Computed values

At the DFT-PBE level, trigonal Mo2 N4 W1 Zr1 (P$\bar{3}$m1) (+2.4% biaxial (0001) strain at constant perpendicular cell length) shows a ⟨d$_{NN}$⟩ of 2.215 Å, a minimum first-shell distance around Mo of 2.193 Å and a longest Mo–neighbour distance in the first coordination sphere of 2.262 Å.

According to MACE-MPA-0 (machine-learned potential), orthorhombic Ba2 Hf3 O9 Sr1 (Pmm2) (remark: without LO-TO splitting) has a maximum zone-center phonon frequency (no LO-TO splitting) of 785 cm^-1.

According to PET-MAD-S 1.6 (machine-learned potential), rock-salt PbTe (Fm$\bar{3}$m) has a longitudinal sound speed in the polycrystalline material of 2.872 km/s, a polycrystalline shear wave velocity of 1.595 km/s and a Θ$_{D}$ (elastic) of 161.5 K. In experiments on PbTe (Fm-3m), the longitudinal speed of sound is 2910 m/s (rock-salt, ultrasonic), the transverse speed of sound is 1600 m/s (NaCl type) and the Debye temperature is 125 K (cubic, single crystal).

At the DFT-PBEsol level, trigonal Al3 As1 Sb2 (P3m1) (remark: doubtful) shows a lattice constant c of 20.91 Å.

At the AM05 level, cubic PbZrO$_{3}$ (remark: doubtful: it includes the strain energy of another functional's geometry) shows a relative total energy (Pnma phase taken as zero) of 36.64 meV atom⁻¹.

At the SCAN level, tetragonal O2 Pt1 Zn1 (P4/nmm) ((001)-plane biaxial strain: -0.75%) (remark: doubtful) shows an electron band mass of 0.27 m0.

According to PBE+D3(BJ), trigonal Se2 V1 (P$\bar{3}$m1) has an orientationally averaged ρλ figure of merit of 14.67 10⁻¹⁶ Ω m² and a resistivity–mean free path product in the basal plane of 11.59 10⁻¹⁶ Ω m².

According to rev-vdW-DF2, HfTiS4 (P2/m) has an E$_{form}$ of -1.65 eV per atom.

At the DFT (LDA) level, hexagonal Cl3 Hf1 (P6$_{3}$/mcm) (external pressure of 1.5 GPa) shows a mean atomic volume of 21.9 Å³/atom.

According to DFT-PBEsol, Hf2Ti2NbN5 (Cm) (+2% uniaxial strain along [001]) has a mean atomic volume of 10.6 Å³/atom.

According to DFT-PBE, ReMoO6 (Cmmm) (-0.75% biaxial strain in the (100) plane) has a mean atomic volume of 14.8 Å³/atom.

According to DFT (LDA), trigonal Be2 Nb1 Si2 Y1 (P$\bar{3}$m1) ((0001)-plane biaxial strain: +1%) has an electronic density of states near the Fermi level (within about 0.2 eV) of 0.211 states/eV per atom.

At the PBE+D3(BJ) level, 1T-TaS$_{2}$ (ε_[1$\bar{1}$00] = +0.5%, uniaxial) (remark: without LO-TO splitting) shows a maximum zone-center phonon frequency (no LO-TO splitting) of 376 cm^-1. Experimentally, unstrained TaS2 (2H, P63/mmc) has a highest zone-centre phonon of 404 cm⁻¹ (single crystal, 300 K, Raman spectroscopy).

At the DFT-r2SCAN level, orthorhombic Ge1 In2 Zn1 (Cmcm) (remark: doubtful) shows an electronic density of states near the Fermi level (within about 0.2 eV) of 0.355 states/eV per atom.

At the DFT-PBEsol level, rhombohedral Al1 As4 Ga3 (R3m) (ε_[1$\bar{1}$00] = +4.5%, uniaxial) shows a lattice parameter a of 4.133 Å, a lattice constant c of 38.94 Å, a ρ$_{calc}$ of 4.773 g cm⁻³, a ⟨d$_{NN}$⟩ of 2.457 Å, a minimum first-shell distance around As of 2.452 Å and a longest As–neighbour distance in the first coordination sphere of 2.509 Å.

At the r2SCAN+rVV10 level, hexagonal S1 Se1 V1 (P$\bar{6}$m2) ((0001)-plane biaxial strain: -2%) shows a magnetic moment of 0.31 μB per atom.

At the DFT-PBEsol level, tetragonal C1 Hf4 N1 (I$\bar{4}$m2) ((001)-plane biaxial strain: -0.75%) (remark: doubtful) shows a strain energy per atom of 2.484 meV atom⁻¹.

According to DFT-PBE, orthorhombic Nb1 O4 Ti1 (Cmmm) has a ρ$_{calc}$ of 4.993 g cm⁻³, a ⟨d$_{NN}$⟩ of 2.006 Å, a lattice parameter a of 6.682 Å, a length of lattice vector b of 6.819 Å, a lattice constant c of 2.989 Å and an average Ti-site bond length (6 nearest neighbors) of 1.999 Å.

At the DFT-PBEsol level, trigonal Ag2 Br1 Cl1 (P3m1) shows a lowest Γ-point phonon frequency excluding acoustic modes (imaginary reported as negative) of 14.28 cm^-1.

At the GLLB-SC level, InGa3Se4 (Cm) (+1.6% biaxial strain in the (100) plane) shows an orientationally averaged effective hole mass (harmonic average) of 0.245 m0.

At the DFT-PBEsol level, rhombohedral Cu3 Se1 Ta1 Te3 (R3m) ((10$\bar{1}$0)-plane biaxial strain: -1.2%) shows a strain energy per atom of 2.190 meV atom⁻¹.

At the DFT-HSE06 level, monoclinic As1 Ga4 P1 Sb2 (Cm) ((001)-plane biaxial strain: -1.6%) shows a calculated min. direct gap of 1.039 eV.

According to DFT-PBE, FeHf2NbO8 (Cmm2) (remark: doubtful) has an orientationally averaged effective hole mass (harmonic average) of 1.743 m0.

According to PET-OMat-S+D3(BJ) (machine-learned potential), orthorhombic Cs3 Ge4 Li1 (Pnma) has an E$_{form}$ of -0.28 eV per atom.